Computed values

Cu$_{4}$PdO$_{8}$ (#216)
functional: DFT-r2SCAN
DOS within ~0.4 eV of E$_{F}$: 0.465 states/eV per atom
spin polarization around the Fermi energy: 51.14 %
polycrystalline shear modulus in the Voigt-Reuss-Hill approximation: 31.82 GPa
Hill Young's modulus E$_{H}$: 88.19 GPa
stiffness matrix element C11: 154.7 GPa
stiffness matrix element C12: 115.4 GPa

C14 TiZn2 (P63/mmc), Ga substituting for Zn (12-fold site), 1 in 24
functional: DFT-HSE06
ΔE$_{sub}$: -0.39 eV

lithium aluminum selenide (Pna21), (010) surface plane, 4.1 Å film
functional: optB88-vdW
electron affinity: 3.07 eV

Ca$_{4}$In$_{2}$O(001) surface (#141), 20.5-Å-thick slab
functional: HISS
calculated band-gap energy: 0.00 eV

KCrS$_{2}$(10$\bar{1}$0) surface (#164), 6.2-Å-thick slab
functional: DFT-PBEsol
surface energy σ: 0.53 J m⁻²

K$_{2}$ScBiTe$_{4}$ (#10), I$_{\mathrm{Te}}$ defect (next to 2 Bi, 3 K and 1 Sc), substitution level 1/16
functional: DFT-HSE06
remark: doubtful: it includes the strain energy of another functional's geometry
ΔE$_{sub}$: 0.58 eV

RuRhPt$_{6}$ (#123)
functional: TM
DOS within ~0.4 eV of E$_{F}$: 1.483 states/eV per atom

YbAu$_{3}$ (#59)
functional: DFT-r2SCAN
remark: doubtful
lattice parameter along the a axis: 4.970 angstrom
b: 6.049 angstrom
unit cell dimension c: 5.215 angstrom
average nearest-neighbour interatomic distance: 2.962 angstrom
minimum nearest-neighbour distance: 2.951 angstrom
expt.: a = 4.928, b = 5.98, c = 5.077 Å (diffraction, on the paper's own axes)

CsGdMnSe$_{3}$ (#63), neutral V$_{\mathrm{Se}}$ defect (next to 2 Mn), 36-atom cell, chemical potentials of the pure elements
functional: MACE-MPA-0 (machine-learned potential)
remark: not the ground state
energy of formation: 3.51 eV

ReO3-type ScF$_{3}$, Cl$_{\mathrm{F}}$ defect, substitution level 1/24
functional: M06-SX
calculated widest band gap in the vicinity of the Fermi level: 7.572 eV
calculated energy gap between occupied and unoccupied states: 7.572 eV

Hf5Se6Te4 (Cm), sheet, 1 layer
functional: rVV10
electron work function: 4.96 eV

Ir10NiPd (I4/mmm)
functional: PET-OMat-S (machine-learned potential)
volume per atom: 14.3 Å^3/atom

Heusler TaCo$_{2}$Al, Sb$_{\mathrm{Co}}$ defect, substitution level 1/16
functional: DFT-r2SCAN
DOS within ~0.4 eV of E$_{F}$: 0.214 states/eV per atom
spin polarization around the Fermi energy: 76.75 %
total magnetization of the cell: 18 μ_B
maximum spin magnetic moment on a single atom: 1.329 μ_B

CoPtNi$_{2}$(110) surface (#99), 5.5-Å-thick slab
functional: DFT-HSE06
remark: doubtful: it includes the strain energy of another functional's geometry
surface energy σ: 1.70 J m⁻²

YCu4As2 (P42/mnm), (001) surface, 9.7 Å film
functional: DFT-r2SCAN
surface energy σ: 1.15 J m⁻²

SnSiO$_{4}$ (#47)
functional: DFT-r2SCAN
electron band mass: 0.29 m_0

ThTa$_{2}$O$_{7}$ (#2), neutral V$_{\mathrm{O}}$ defect (site 4 of 7), 40-atom cell, chemical potentials of the pure elements
functional: DFT-HSE06
remark: doubtful: it includes the strain energy of another functional's geometry
energy of formation: 6.18 eV

HfPd$_{4}$Al$_{3}$(11$\bar{2}$0) surface (#166), 4.4-Å-thick slab
functional: PET-OMAD-S (machine-learned potential)
surface energy σ: 1.36 J m⁻²

rhombohedral NdOF (#166)
functional: SOGGA
total magnetic moment per atom: 1.00 μB per atom

YPdSn (#157)
functional: r²SCAN+SOC
DOS within ~0.4 eV of E$_{F}$: 0.377 states/eV per atom

Zr$_{2}$AuZn (#139), In$_{\mathrm{Zn}}$ defect, substitution level 1/8
functional: DFT-r2SCAN
ΔE$_{sub}$: -0.29 eV

In$_{3}$Al$_{3}$As$_{4}$Sb$_{2}$ (#8), neutral Sb$_{\mathrm{In}}$ defect (next to 3 As and 1 Sb), 36-atom cell, chemical potentials of the pure elements
functional: vdW-DF3-opt1
remark: doubtful: it includes the strain energy of another functional's geometry
energy of formation: 1.45 eV

K$_{2}$H$_{6}$PbO$_{6}$ (#148), Se$_{\mathrm{O}}$ defect, substitution level 1/24
functional: DFT-HSE06
ΔE$_{sub}$: 2.40 eV

Sc3Te4 (Pbam), Br substituting for Te (4-fold site), 1 in 16
functional: DFT-PBEsol
ΔE$_{sub}$: -0.45 eV

MgRhIn$_{2}$(001) surface (#63), 16.8-Å-thick slab
functional: HSEsol
remark: doubtful: it includes the strain energy of another functional's geometry
surface energy σ: 1.19 J m⁻²

MgLaPdSi2 (I-4m2), (100) surface, 12.5 Å film
functional: DFT-r2SCAN
average nearest-neighbour interatomic distance: 2.604 angstrom
slab thickness d between the centres of the outermost atoms: 11.10 angstrom
minimum nearest-neighbour distance: 2.348 angstrom

IrCo2Pt (P4/nmm), Cu substituting for Pt, 1 in 8
functional: DFT-r2SCAN
ΔE$_{sub}$: 0.19 eV

Au$_{3}$Ag$_{2}$Zn$_{2}$(001) surface (#12), 18.9-Å-thick slab
functional: DFT-PBEsol
calculated band-gap energy: 0.00 eV

Cu$_{2}$SnBr$_{6}$, neutral Cu$_{\mathrm{Sn}}$ defect in a sheet, 36-atom supercell
functional: DFT (LDA)
remark: doubtful
total magnetization of the cell: 0.000 μ_B
maximum spin magnetic moment on a single atom: 0.000 μ_B

Cd$_{3}$Hg$_{2}$ZnTe$_{6}$ (#6), neutral V$_{\mathrm{Hg}}$ defect (site 2 of 2), 24-atom supercell
functional: DFT-r2SCAN
average nearest-neighbor outward relaxation at the defect site: -0.192 angstrom
greatest distance moved by any host atom: 0.329 angstrom

SrCaO$_{4}$ (#12)
functional: DFT-PBEsol
transverse wave speed c$_{T}$ in a polycrystalline solid: 2.958 km/s
θ$_{D}$^el: 413.4 K

BaFeO$_{6}$I(11$\bar{2}$0) surface (#149), 7.9-Å-thick slab
functional: r²SCAN+rVV10
remark: not the ground state
total magnetic moment per atom: 0.41 μB per atom